Calculated properties

Calculations on ScPdCuSn (F-43m) with HSE yield a bulk modulus of 120 GPa.
Calculations on SrPdP (P63/mmc) with GGA-PBEsol yield a bulk modulus of 83 GPa.
With GGA-PBEsol, we obtain for TiRu2PtAl2 (Cmmm) a bulk modulus of 223 GPa.
With LDA, we obtain for SnPb3 (Pm-3m) a bulk modulus of 55 GPa.
Calculations on NiAl3 (Pmmm) with PET-OMAD-S (machine-learned potential) yield a bulk modulus of 116 GPa.
With GGA-PBEsol, we obtain for PtSeO4 (I-4) a bulk modulus of 53 GPa.
With PET-OMat-S (machine-learned potential), we obtain for Eu4CdSTe4 (R3m) a bulk modulus of 38 GPa.
With SevenNet-l3i5 (machine-learned potential), we obtain for CoGaSn (F-43m) a bulk modulus of 98 GPa.
With GGA-PBEsol, we obtain for InFeF6 (P-1) a bulk modulus of 17 GPa.
With SevenNet-0 (machine-learned potential), we obtain for HfPt5 (Cmmm) a bulk modulus of 201 GPa.
With PET-OMat-S (machine-learned potential), we obtain for CdHg2ZnSTe3 (Amm2) a bulk modulus of 38 GPa.
With r²SCAN, we obtain for Ge3C (R-3m) a bulk modulus of 98 GPa.
Calculations on MoRhNi (P6_3/mmc) with GGA-PBEsol yield a bulk modulus of 269 GPa.
Calculations on BaPtIn5 (P4/mmm) with GGA-PBEsol yield a bulk modulus of 57 GPa.
With GGA-PBEsol, we obtain for Sc2PO (R-3m) a bulk modulus of 132 GPa.
With MACE-MPA-0 (machine-learned potential), we obtain for Zn8SnGe3O16 (Cm) a bulk modulus of 147 GPa.
Calculations on thiogallate-type CdAl2S4 with GGA-PBEsol yield a bulk modulus of 41 GPa. In experiments on it, the bulk modulus is 41.2 GPa (powder, 300 K, synchrotron X-ray diffraction in a diamond anvil cell).
With MACE-MPA-0 (machine-learned potential), we obtain for Ca4Ir3RhAg2 (Cm) a bulk modulus of 82 GPa.
With HSE12s, we obtain for LaNiRuSn2 (I-4m2) a bulk modulus of 106 GPa.
With PET-OMat-S (machine-learned potential), we obtain for KScTeSe (P1) a bulk modulus of 33 GPa.
Calculations on Sc4Cu3Ru (Im-3m) with GGA-PBEsol yield a bulk modulus of 112 GPa.
Calculations on NiPtCu8 (P2/m) with SevenNet-l3i5 (machine-learned potential) yield a bulk modulus of 160 GPa.
Calculations on PbSiO4 (C222_1) with GGA-PBEsol yield a bulk modulus of 17 GPa.
With PET-MAD-S 1.6 (machine-learned potential), we obtain for InHgF3 (Pm-3m) a bulk modulus of 61 GPa.